| formula | space group | case | measured | functional | remark | result |
|---|---|---|---|---|---|---|
| LaGeTaO6 | P-31c | - | - | r2SCAN+D3(BJ)-ATM | - | atomic volume 13 Å³/atom |
| Ca2LaNiSr | No. 123 | (100) plane strained biaxially by -1.5% | - | PBEsol+DMFT | - | maximum long-time d-shell magnetic moment in the paramagnetic phase 0.004 Bohr magnetons; maximum instantaneous local moment of a d shell 0.923 Bohr magnetons; quasi-particle mass in units of the bare band mass 1.022 |
| RhPt2Sn | P4/mmm | -2.4% uniaxial strain along [110] | - | HSE | - | lowest optical-branch frequency at the BZ center (negative for an imaginary mode) 107.0 cm⁻¹ |
| WZ gallium(III) arsenide | - | (11-20) plane strained biaxially by -3% | unstrained GaAs (cubic, F-43m): band gap = 1.35 eV | rMGGAC | doubtful: the run may have ended in a false, metastable or unconverged electronic or spin state | calculated direct band gap 1.366 eV |
| ScZn6Zr | No. 187 | - | - | GGA-PBEsol | - | formation energy from the elements -0.3 eV/atom |
| Ba5Bi2OSe | No. 123 | - | - | HSE | - | lowest optical-branch frequency at the BZ center (negative for an imaginary mode) -61.40 cm⁻¹ |
| Cu2GePSr | No. 107 | with the lattice vectors of SrPd2GeP | - | BEEF-vdW | - | near-Fermi-level density of states (DOS, window half-width ≈ 0.2 eV) 0.275 states/eV per atom |
| LuS4Sb | No. 15 | - | - | HSE | - | calculated E_gap 0.9 eV |
| alpha-tin | - | (110) plane strained biaxially by +0.5% | unstrained Sn (Fd-3m): band gap = 0 eV (at an unstated temperature) | r²SCAN | - | calculated E_gap 0.0 eV |
| MgPt2Si2 | No. 12 | - | - | r2SCAN+SOC | - | atomic volume 16 Å³/atom |
| cadmium telluride | - | +4.5% strain applied along the [110] axis | - | GGA-PBEsol | - | E_strain 8.114 meV atom⁻¹; uniaxial stress (tension positive) 1.687 GPa |
| CsLiCu2Br4 | I222 | -0.5% uniaxial strain along [100] | - | r²SCAN | - | atomic volume 32 Å³/atom |
| Al3As4GaO4Zn4 | No. 1 | - | - | r²SCAN | - | formation energy from the elements -1.1 eV/atom |
| AsCd4I2Sb | No. 82 | - | - | r²SCAN | - | lowest optical-branch frequency at the BZ center (negative for an imaginary mode) 25.32 cm⁻¹ |
| Fe2NiB2 | P2/m | - | - | HSE03 | - | near-Fermi-level density of states (DOS, window half-width ≈ 0.4 eV) 0.363 states/eV per atom; spin polarisation near the Fermi level -51.18 %; largest local magnetic moment (spin contribution) 3.013 Bohr magnetons |
| CNZr4 | No. 65 | - | - | OFR2 | - | near-Fermi-level density of states (DOS, window half-width ≈ 0.4 eV) 0.595 states/eV per atom |